Formula; Symmetry; Case; Theory; Remark; Result; measured
silicon dioxide; C2; ε_biax = +1% in the (001) plane; GGA-PBE; -; "longest O bond length in the first coordination shell 1.654 Å; perpendicular strain ε⊥ along the (001) normal -0.779 %"; -
C15 Laves phase BaPt2; -; -; GGA-PBEsol; -; "VRH Poisson's ratio 0.325; polycrystalline longitudinal sound velocity 3.659 km s⁻¹; polycrystalline shear wave velocity 1.861 km s⁻¹; Debye temperature from elastic constants 227.0 K"; -
ordered Mg0.5Hg0.5S; R3m; -; DFT-LDA; -; formation energy from the elements -0.85 eV atom⁻¹; -
Au3Ag2Sn; C2/m; -; LAK; doubtful; D(E) averaged from about 0.2 eV below to about 0.2 eV above EF 0.230 states/eV per atom; -
Al2B2N3P; P3m1; -; PBE+D3(BJ); -; "lattice parameter a 2.722 Å; lattice parameter c 12.13 Å; density 3.169 g/cm3; average nearest-neighbor distance 1.740 Å"; -
B1 rubidium hydride; -; -; r²SCAN; -; formation energy from the elements -0.26 eV atom⁻¹; formation enthalpy -13 kcal/mol (rock-salt)
GeSb2Te4; -; sheet; PW91; -; conduction band minimum below the vacuum level 4.25 eV; -
rocksalt silicon carbide; -; ε_biax = +2% in the (001) plane; GGA-PBEsol; -; average volume per atom 8.4 Å^3/atom; unstrained SiC (24-layer polytype, R3m): volume 10.37 Å³/atom (diffraction)
AgLuS2; I41/amd; -; r²SCAN; -; hole effective mass (harmonic mean over directions) 0.527 m_e; -
kappa-AlCFe3; -; uniaxial strain ε = +1.5% along [001]; GGA-PBEsol; -; calculated band gap 0.00 eV; -
KLi2NaSe2; P4mm; ε_biax = -2% in the (001) plane; GGA-PBE; -; "lowest optical phonon frequency at Γ (imaginary shown as negative) 81.65 1/cm; orientationally averaged electronic relative permittivity εr,∞ 4.290; n_avg (long-wavelength limit, mean over directions) 2.071; Δn (ne − no) -0.029"; -
Nowotny–Juza lithium zinc phosphide; -; -; GGA-PBE; -; "elastic stiffness coefficient c44 54.53 GPa; VRH Poisson's ratio 0.184; polycrystalline longitudinal sound velocity 6.042 km s⁻¹; polycrystalline shear wave velocity 3.760 km s⁻¹; Debye temperature from elastic constants 491.3 K"; -
L12 MnNi3; Pm-3m; -; DFT-LDA; -; magnetic moment per atom 1.01 Bohr magnetons per atom; saturation moment per atom 1.02 μB (atomically ordered)
ordered Ta0.8Nb0.2C; R-3m; ε_biax = +2% in the (0001) plane; DFT-LDA; -; "lattice parameter a 3.192 Å; lattice parameter c 37.76 Å; density 13.11 g/cm3; average nearest-neighbor distance 2.228 Å; shortest center-to-vertex distance in the C coordination polyhedron 2.221 Å; longest C bond length in the first coordination shell 2.240 Å"; -
soda ash; C2/m; ε_biax = +1.5% in the (001) plane; GGA-PBE; -; "longest O bond length in the first coordination shell 1.304 Å; perpendicular strain ε⊥ along the (001) normal -1.413 %"; -
AgCu5NiPt; Pmm2; +1.5% [001] uniaxial strain, lateral dimensions fixed; GGA-PBE; -; "D(E) averaged from about 0.2 eV below to about 0.2 eV above EF 0.489 states/eV per atom; elastic strain energy 1.638 meV/atom; uniaxial normal stress (compression negative) 2.513 GPa"; -
Cu2GePbS4; I-4; under biaxial strain of +2.4% in the (001) plane, other dimensions fixed; WC; -; hole effective mass (harmonic mean over directions) 0.818 m_e; -
rocksalt hafnium monocarbide; Fm-3m; -; LDA (VWN); -; D(E) averaged from about 0.2 eV below to about 0.2 eV above EF 0.146 states/eV per atom; -
Ba2FeO6Zr; Fm-3m; -; GGA-PBE; doubtful; magnetic moment per atom 0.20 Bohr magnetons per atom; -
AlAs4Ga4P; R3m; -; GGA-PBEsol; -; average volume per atom 22.2 Å^3/atom; -
Bi2GaInN8Sc4; Cmmm; -; GGA-PBEsol; -; average volume per atom 12.5 Å^3/atom; -
rubidium chloride; Pm-3m; under biaxial strain of +3% in the (111) plane, other dimensions fixed; GGA-PBE; -; "elastic strain energy 5.161 meV/atom; mean in-plane stress (negative in compression) 0.897 GPa"; -
GeSi2N4; Pm; +0.8% uniaxial strain along [100]; PET-MAD-S 1.6 (machine-learned potential); -; average volume per atom 11.1 Å^3/atom; -
Mn5Sn3; P63/mcm; -; GGA-PBE; -; "density 7.747 g/cm3; average nearest-neighbor distance 2.645 Å; lattice parameter a 7.719 Å; lattice parameter c 5.240 Å; mean Sn-site bond distance (CN = 11) 2.822 Å"; -
aluminium tantalate; Cmmm; -; WC; -; calculated band gap 1.77 eV; -
Al5Sb3As2; I-4m2; -; LAK; -; me* 0.38 m_e; -
InMn3PTi3; Amm2; -; r²SCAN; doubtful; calculated band gap 0.00 eV; -
AgTeTl; Pnma; -; HSE06@PBE; -; calculated band gap 1.13 eV; -
HfN3Nb2; P-3m1; under 7.5 GPa pressure; r²SCAN; -; (V − V0)/V0 -2.295 %; -
As2In5PSb2; Imm2; -; MACE-MPA-0+D3(BJ) (machine-learned potential); without LO-TO splitting; ω_max(Γ) 315 1/cm; -
antimony sulfide iodide; Pnma; applied [010]–[100] shear of +4.5%; HSE06@PBE; -; calculated direct band gap 2.310 eV; unstrained SbSI (paraelectric, Pnma): smallest direct gap 1.88 eV (along c, 298 K, E parallel to c, absorption edge)
CdNaSb; Pnma; ε_biax = +1.6% in the (001) plane; GGA-PBEsol; -; lowest optical phonon frequency at Γ (imaginary shown as negative) 32.98 1/cm; -